Calculated properties

| crystal | space group | case | method | remark | result | observed |
|---|---|---|---|---|---|---|
| MgGeO$_3$ ilmenite | - | $\mathrm{Pt_{Mg}}$, 1/8 substitution | LAK | - | total spin moment per cell 2 μ_B; maximum spin magnetic moment on a single atom 1.420 μ_B; median optical excitation energy 11.63 eV | - |
| Ti2NiAl | I4/mmm | - | PET-OMat-S (machine-learned potential) | - | lowest zone-centre optic mode frequency (negative when imaginary) 117.2 cm-1 | - |
| GeP | R$\bar{3}$m | - | MS1 | doubtful: the gap is so narrow that the bands may be crossed or inverted | computed lowest direct bandgap 1.390 eV | GeP (C2/m): band gap = 0.9 eV |
| Na$_2$ZrTeO$_6$ | R$\bar{3}$ | (11$\bar{2}$0) facet, 11.1 Å thick | HSE06 | - | avg. NN distance r$_{NN}$ 1.977 angstrom; slab thickness between the outermost nuclei 10.63 angstrom | - |
| AlVO$_4$ | P2/c | - | r²SCAN | - | computed largest gap near E$_F$ 1.785 eV; computed energy gap between occupied and unoccupied states 1.785 eV | - |
| MgPb$_4$Se$_5$ | C2/m | $\mathrm{Ga_{Pb}}$ (site 1 of 2), 1/12 substitution | rev-vdW-DF2 | - | computed energy gap between occupied and unoccupied states 0.000 eV | - |
| Mo$_3$Al$_2$C | P4$_1$32 | $\mathrm{O_{C}}$, 1/4 substitution | r²SCAN | - | density of states N(E) averaged over approximately E$_F$ ± 0.4 eV 0.647 states/eV per atom | - |
| Pb$_2$AsI | R3m | - | r²SCAN | - | a-axis lattice constant 4.376 angstrom; unit-cell edge length c 24.55 angstrom | - |
| Ga$_2$Al$_3$PAs$_4$ | Imm2 | neutral $\mathrm{Al_{As}}$ (site 2 of 4), 30 atoms per supercell | LDA | doubtful | total spin moment per cell 0.081 μ_B | - |
| ScZrN$_2$ | P4/mmm | (110) facet, 9.0 Å thick | GGA-PBEsol | - | surface energy 1.51 J/m² | - |
| Ba$_2$Sr$_2$Cu | P4/mmm | neutral $\mathrm{V_{Cu}}$, 30-atom cell, chemical potentials of the pure elements | r²SCAN | - | defect formation energy -0.13 eV | - |
| CaY$_3$Ni$_8$ | Cm | $\mathrm{Co_{Ni}}$ (site 3 of 4), 1/24 substitution | HISS | - | density of states N(E) averaged over approximately E$_F$ ± 0.4 eV 0.398 states/eV per atom; degree of spin polarisation around E$_F$ -18.25 %; total spin moment per cell 5.521 μ_B; maximum spin magnetic moment on a single atom 1.772 μ_B | - |
| Hg3S2Se | P3m1 | - | r²SCAN | - | volume per atom 27.2 A^3/atom | - |
| GeI2 | P63mc | sheet, 2 layers | rev-vdW-DF2 | - | cleavage energy E$_{cl}$ 0.21 J/m² | - |
| Au$_3$GaSn | P2$_1$/m | (100) facet, 10.9 Å thick | GAM | doubtful: it includes the strain energy of another functional's geometry | surface energy 0.05 J/m² | - |
| Fe$_4$PtNi | Pmmm | - | GGA-PBEsol | without LO-TO splitting | highest phonon wavenumber at q = 0 (without LO–TO splitting) 278 cm-1 | - |
| Mg$_4$Rh$_2$AuCu | R$\bar{3}$m | $\mathrm{Sn_{Mg}}$ (14-fold site), 1/16 substitution | HSE12s | - | density of states N(E) averaged over approximately E$_F$ ± 0.4 eV 0.329 states/eV per atom | - |
| InSbSe$_3$ | P3m1 | free-standing 2D crystal, 3-layer | N12-SX | doubtful | electron affinity χ 4.08 eV | - |
| In$_2$GaAl$_2$Sb$_5$ | I$\bar{4}$m2 | (100) facet, 6.7 Å thick | HSE06 | - | IP 5.00 eV | - |
| SC16 GaAs | - | - | HISS | - | computed largest gap near E$_F$ 0.344 eV; computed energy gap between occupied and unoccupied states 0.344 eV | GaAs (cubic, F-43m): band gap = 1.42 eV (direct) |
| W5Ag3 | Immm | - | GGA-PBEsol | - | volume per atom 15.9 A^3/atom | - |
| LiAgGa$_2$S$_4$ | I$\bar{4}$ | - | r²SCAN | - | bulk modulus B 57 GPa | - |
| RhAuIn$_4$ | P4/mmm | (101) facet, 14.8 Å thick | BLYP | doubtful | density of states N(E) averaged over approximately E$_F$ ± 0.2 eV 0.504 states/eV per atom | - |
| Ge$_2$Si | Pmm2 | - | HSE06 | - | computed largest gap near E$_F$ 0.857 eV; computed energy gap between occupied and unoccupied states 0.857 eV | - |